[PBEsol] CsKLi2ZrTe4 [P2]: isotropic aggregate VS = 1.368 km/s, Debye temperature (elastic) = 138.3 K
[PET-MAD-S 1.6 (machine-learned potential)] Ti4PdPt3Ge4 [P-43m] (remark: without LO-TO splitting): highest optical phonon frequency at Γ = 284 cm-1
[MACE-MPA-0 (machine-learned potential)] VRuRhZn [F-43m] (remark: without LO-TO splitting): highest optical phonon frequency at Γ = 226 cm-1
[SevenNet-l3i5 (machine-learned potential)] LuAl2Ga2N5 [R3m] (remark: doubtful: the cell is unstable against strain in DFT): K0 = 169 GPa
[PBEsol] Pb2HfTiO6 [Imm2], at 4 GPa: calculated lowest direct bandgap = 1.754 eV
[r2SCAN] InSnSb [P3m1], uniaxial [0001] strain of -1.5%: softest optical mode frequency at q = 0 (negative if unstable) = 76.91 cm-1
[PET-OMAD-S (machine-learned potential)] half-Heusler VCoSn [F-43m] (remark: without LO-TO splitting): highest optical phonon frequency at Γ = 271 cm-1
[PBEsol+SOC] TiAuAl [Cmcm]: DOS near EF (about ±0.4 eV) = 0.861 states/eV per atom
[mBEEF] rhombohedral double perovskite La2MnNiO6: calculated energy band gap = 1.80 eV; vs experiment: La2MnNiO6 (P21/c): optical gap = 1.42 eV (assuming direct allowed transitions, at an unstated temperature, from a Tauc plot of absorption, on a polycrystal)
[HSE06] ZrAuGe [P-6m2]: K0 = 137 GPa
[PBEsol] Ag2SiSe2Te [Cmc2_1] (remark: doubtful): lattice thermal conductivity at 300 K, averaged over x, y and z = 0.643 W/(m K), isotopically pure lattice thermal conductivity κ_pure at 300 K, averaged over x, y and z = 0.648 W/(m K)
[PBEsol+DMFT] YRh2NiB [P4/mmm]: calculated energy band gap = 0.00 eV